Calculations on PtCoTi2Si2 (No. 160) with PBEsol+SOC yield a density of states N(E) averaged over approximately E_F ± 0.2 eV of 0.633 states/eV per atom.
Calculations on Ag15Pt (No. 187) with HSE yield a heat of formation of 0.00 eV per atom.
With r²SCAN, we obtain for NiCs2TeO6 (No. 164) (at p = 16 GPa) a volume of 14.3 Å3/atom.
With EAM (force field), we obtain for Ni2Co4TaTi (No. 25) (remark: without LO-TO splitting) an ω_max(Γ) of 331 cm⁻¹.
With HSE, we obtain for HfZr3CN3 (No. 123) a density of states N(E) averaged over approximately E_F ± 0.2 eV of 0.230 states/eV per atom, a G_Hill of 190.4 GPa, a Young's modulus (Voigt–Reuss–Hill average) of 462.3 GPa, an elastic tensor component C11 of 563.5 GPa, an elastic tensor component C12 of 121.5 GPa and an elastic tensor component C13 of 122.2 GPa.
With HSE, we obtain for triberyllium dinitride (No. 194) (+3% (0001) biaxial strain, out-of-plane dimension fixed) an average nearest-neighbor distance ⟨d_NN⟩ of 1.705 Å, a d_min(N–first shell) of 1.666 Å and a maximum distance from N to its first-shell neighbors of 1.846 Å.
Measurements on Se (P21/c) at ambient pressure find a volume of 30.13 Å³/atom (diffraction). With PET-OMat-S+D3(BJ) (machine-learned potential), we obtain for elemental selenium (No. 166) (at p = 8 GPa) a volume of 20.3 Å3/atom.
With GGA-PBEsol, we obtain for TaTi3C2N2 (No. 166) ((10-10)-plane biaxial strain: +2.25%) a theoretical band gap of 0.00 eV.
Calculations on α-CdUO4 ((0001)-plane biaxial strain: +1.5%) with r²SCAN yield a hole conductivity effective mass (directional harmonic mean) of 1.651 m0, an E_strain of 3.549 meV atom⁻¹ and a mean in-plane normal stress in the tension-positive convention of 2.891 GPa.
Calculations on SnCoIrMn (No. 216) with GGA-PBEsol yield a theoretical band gap of 0.00 eV.
Calculations on Al3Ag2Sr (No. 191) with GGA-PBEsol yield a heat of formation of -0.31 eV per atom.
Calculations on In3Te2S2 (No. 12) with MACE-MPA-0 (machine-learned potential) yield a bulk modulus K of 39 GPa.
Calculations on Ga3PAsSb (No. 156) with GGA-PBEsol yield a crystallographic density D_x of 5.105 g cm⁻³, an average nearest-neighbor distance ⟨d_NN⟩ of 2.438 Å, a length of lattice vector a of 4.058 Å, a unit cell dimension c of 9.964 Å and a mean Ga-site bond distance (CN = 4) of 2.490 Å.
With GGA-PBEsol, we obtain for IrV5 (No. 65) ((100)-plane biaxial strain: +1.5%) a volume of 13.3 Å3/atom.
With HSE06+D3(BJ), we obtain for C6H10INO2 (No. 2) a theoretical lowest direct bandgap of 5.021 eV and a hole conductivity effective mass (directional harmonic mean) of 3.344 m0.
Calculations on β-uranium disilicide ((10-10)-plane biaxial strain: +1%) with PET-OMat-S (machine-learned potential) yield a lowest zone-centre optic mode frequency (negative when imaginary) of 155.3 cm⁻¹.
With PET-OMat-S (machine-learned potential), we obtain for Au7Pt3 (No. 38) (remark: without LO-TO splitting) an ω_max(Γ) of 152 cm⁻¹.
With HSE12, we obtain for V2MnBaK2O8 (No. 164) a maximum site-projected spin moment of 4.573 μ_B.
With PET-OMat-S (machine-learned potential), we obtain for D0a Ni3Mo ((010)-plane biaxial strain: +2.4%) an E_strain of 16.54 meV atom⁻¹ and a mean in-plane normal stress in the tension-positive convention of 9.177 GPa.
With r2SCAN+rVV10, we obtain for PtTe2O6F2 (No. 147) a volume of 14.2 Å3/atom.
With HSE, we obtain for Hg2GeSiAs4 (No. 121) (in the Hg2SnSiAs4 lattice) a theoretical band gap of 0.00 eV.
Calculations on Au2TlSb (No. 123) with DFT-LDA yield a theoretical band gap of 0.00 eV.
With HSE, we obtain for SrO2 (Pnma) (+1.5% biaxial strain in the (010) plane) a theoretical band gap of 4.40 eV.
With PET-OMAD-S (machine-learned potential), we obtain for VTaSi2As2 (No. 99) a volume of 15.0 Å3/atom.